{"compound": "Zr3Ga2", "space_group": "P4/mbm", "system": "(1 0 0)-oriented surface, 3.7 Å thick layer", "method": "DFT-PBE", "surface energy γ [J m-2]": 2.0}
{"compound": "SrAu2O4", "space_group": "I41/a", "system": "neutral Au_i, supercell of 28 atoms", "method": "DFT-r2SCAN", "net spin magnetization integrated over the cell [Bohr magnetons]": 1, "largest on-site spin moment [Bohr magnetons]": 0.161}
{"compound": "Ba4S3O", "space_group": "Pm-3m", "method": "DFT-PBE", "remark": "doubtful: it includes the strain energy of another functional's geometry", "energy of mixing ΔE_mix (reference states: BaO and BaS, both in space group Fm-3m) [meV per atom]": 128.4}
{"compound": "La2O3", "space_group": "C2/m", "system": "Cl substituting for O (12-fold site), under -4.5% of biaxial strain in the (11-20) plane, 1 in 15", "method": "DFT-PBEsol", "substitution energy [eV]": 3.7}
{"compound": "Ga2NAs", "space_group": "P3m1", "system": "neutral V_Ga (4-fold site), vs. pure elements, 36 atoms/cell", "method": "DFT-PBEsol", "E_form [eV]": 0.6}
{"compound": "GaAs", "system": "thin (10-10)-oriented layer, ≈10 Å thick, As → N substitution at the outermost As sites", "method": "HSE06@PBE", "computed minimum direct energy gap [eV]": 0.484}
{"compound": "Fe2NiC", "space_group": "Cc", "method": "DFT-PBEsol", "DOS near E_F (about ±0.4 eV) [states/eV per atom]": 0.921, "degree of spin polarisation around E_F [%]": -38.42, "largest on-site spin moment [Bohr magnetons]": 1.550, "energy of mixing ΔE_mix (reference states: Ni3C and Fe3C, both in space group R-3c) [meV per atom]": 42.76}
{"compound": "HfSiO4", "space_group": "F-43m", "system": "Bi_Hf, 1 out of 4", "experiment": "undoped HfSiO4 (amorphous): band gap 6.0 eV", "method": "HSE06@PBE", "computed widest band gap in the vicinity of the Fermi level [eV]": 3.945, "computed electronic gap between occupied and empty levels [eV]": 1.553, "net spin magnetization integrated over the cell [Bohr magnetons]": 1, "largest on-site spin moment [Bohr magnetons]": 0.140}
{"compound": "4H-PbI2", "system": "freestanding sheet, 1 monolayer", "experiment": "PbI2 (P63mc): optical gap 2.58 eV (nanostructure, 3 layers, 3 nm, 4 K, exciton photoluminescence peak wavelength)", "method": "PBE0@PBE", "computed minimum direct energy gap [eV]": 4.308}
{"compound": "SiGe", "space_group": "Pmma", "system": "(1 0 0)-oriented surface, H-terminated 5.9 Å slab", "method": "DFT-PBE", "VBM depth below vacuum [eV]": 4.7}
{"compound": "Hf2PbSi3N8", "space_group": "C2", "method": "PET-MAD-S 1.6 (machine-learned potential)", "average volume per atom [Å³/atom]": 12}
{"compound": "InGa3AlP5", "space_group": "R3m", "system": "neutral V_Ga (site 1 of 3), supercell of 40 atoms", "method": "DFT-PBEsol", "remark": "doubtful", "net spin magnetization integrated over the cell [Bohr magnetons]": 0.950}